| compound | symmetry | system | functional | remark | highest Γ-point phonon frequency [1/cm] | lab value |
|---|---|---|---|---|---|---|
| manganese metal | #166 | +2% biaxial strain in the (0001) plane | MEAM (force field) | without LO-TO splitting | 212 | - |
| N1 P1 Sc2 | #123 | at 3 GPa | PET-OMat-S (machine-learned potential) | without LO-TO splitting | 436 | - |
| Cl6 Mg1 V2 | #12 | - | r²SCAN+D3(BJ) | not the ground state; without LO-TO splitting | 331 | - |
| Ca1 Sn4 | #139 | - | PET-MAD-S 1.6 (machine-learned potential) | without LO-TO splitting | 131 | - |
| Mg2 S1 Se1 | #166 | +0.5% biaxial strain in the (0001) plane | DFT-PBEsol | without LO-TO splitting | 343 | - |
| Cr1 Sn4 | #229 | on the lattice of CrAl4 | DFT (r2SCAN) | without LO-TO splitting | 433 | - |
| SiGe13 | I-4m2 | - | PET-OMat-S (machine-learned potential) | without LO-TO splitting | 375 | - |
| CaF2-type chromium(IV) oxide | - | - | DFT (LDA) | without LO-TO splitting | 627 | CrO2 (P42/mnm): highest zone-centre phonon 682 cm⁻¹ (polarized Raman spectroscopy) |
| HgCN2 | P21/c | +2.4% uniaxial strain along [001], other dimensions held | r²SCAN+rVV10 | without LO-TO splitting | 2101 | - |
| lithium iodide | #164 | - | HSE06+D3 | without LO-TO splitting | 289 | LiI (Fm-3m): highest zone-centre phonon 144 cm⁻¹ (film, far-infrared transmission) |
| As2 Ga3 N1 | #156 | - | DFT (LDA) | without LO-TO splitting | 578 | - |
| InGaAl2P2Sb2 | P2 | +1.2% biaxial strain in the (001) plane | DFT (r2SCAN) | without LO-TO splitting | 370 | - |
| LaY2Cu | P4mm | - | DFT (LDA) | without LO-TO splitting | 137 | - |
| Pt8 Ta1 | #139 | +0.8% uniaxial strain along [100] | DFT-PBEsol | without LO-TO splitting | 179 | - |
| BaSrZnSb2 | Cmc21 | - | PET-OMat-S (machine-learned potential) | without LO-TO splitting | 147 | - |
| Fe4Pd5 | I4/mmm | - | DFT-PBEsol | without LO-TO splitting | 240 | - |